First-principles data

WC predicts that L12 Pt3Ti (space group No. 221) (uniaxial [111] strain of +2%, laterally clamped) has an electronic DOS in a window of about ±0.2 eV centered on the Fermi energy of 0.448 states/eV per atom and an average Fermi velocity of 2.441 10⁵ m/s. OFR2 predicts that IrMgZn (space group No. 38) has an electronic DOS in a window of about ±0.2 eV centered on the Fermi energy of 0.248 states/eV per atom. r2SCAN+rVV10 gives CoPS4 (space group No. 12) a mean bond length between the P site and its 6 nearest neighbours of 2.256 Å. HSE06+D3 predicts that F2O6P2Ti (space group No. 164) (under biaxial strain of -0.75% in the (0001) plane) has a cell volume per atom of 12.9 Å^3/atom. DFT-PBEsol predicts that Cd2MgS2Se4Zn3 (space group No. 1) has a cell volume per atom of 23.6 Å^3/atom. DFT-PBEsol gives KSr3Zn2 (space group No. 99) (remark: without LO-TO splitting) a highest-frequency Γ mode without LO–TO splitting of 117 cm^-1. WC predicts that PtRhVW (space group No. 47) has an electronic DOS in a window of about ±0.2 eV centered on the Fermi energy of 0.557 states/eV per atom and an average Fermi velocity of 5.733 10⁵ m/s. DFT (r2SCAN) gives Cu2MnSe4Si (space group No. 121) a net magnetic moment μ of 0.62 μB/atom. SG4 gives ordered In2P0.5As0.5Bi (space group No. 111) (in the In4PAsSb2 lattice) an electronic DOS in a window of about ±0.2 eV centered on the Fermi energy of 0.039 states/eV per atom. rVV10 predicts that ordered In0.75Ga0.25Se0.5S0.5 (space group No. 160) (under 6 GPa) (remark: without LO-TO splitting) has a highest-frequency Γ mode without LO–TO splitting of 302 cm^-1. r2SCAN+D3(BJ)-ATM predicts that B1 aluminum nitride (-3.6% biaxial strain in (001), no Poisson relaxation) has a computed Eg (direct) of 7.591 eV. In experiments on AlN (F-43m), the smallest direct gap is 5.93 eV (film, spectroscopic ellipsometry). BEEF-vdW gives ordered Y2P0.5As0.5Bi (space group No. 10) a heat of formation of -1.18 eV/atom. hybrid DFT (HSE06) predicts that iron dicarbide (space group No. 65) (in the FeB2 lattice) has an electronic DOS in a window of about ±0.4 eV centered on the Fermi energy of 0.136 states/eV per atom, a spin polarization near EF of -53.16 % and a maximum local spin moment of 2.127 μB. PET-OMat-S (machine-learned potential) predicts that AuBa2CuP2 (space group No. 187) has a stiffness matrix element C44 of 29.85 GPa, an isotropic Poisson ratio (VRH) of 0.278, a vL (polycrystal) of 3.901 km/s, a transverse elastic wave velocity in the polycrystal of 2.163 km/s and a Debye temperature from elastic constants of 244.5 K. DFT-PBEsol predicts that CsF4O2OsRb (space group No. 8) (under biaxial strain of -1.5% in the (001) plane) has a minimum optical phonon frequency ω_min at the Γ point (imaginary modes negative) of 49.15 cm^-1. DFT-PBEsol predicts that magnesium boron nitride (space group No. 123) (under biaxial strain of -1% in the (001) plane) (remark: without LO-TO splitting) has a highest-frequency Γ mode without LO–TO splitting of 1751 cm^-1.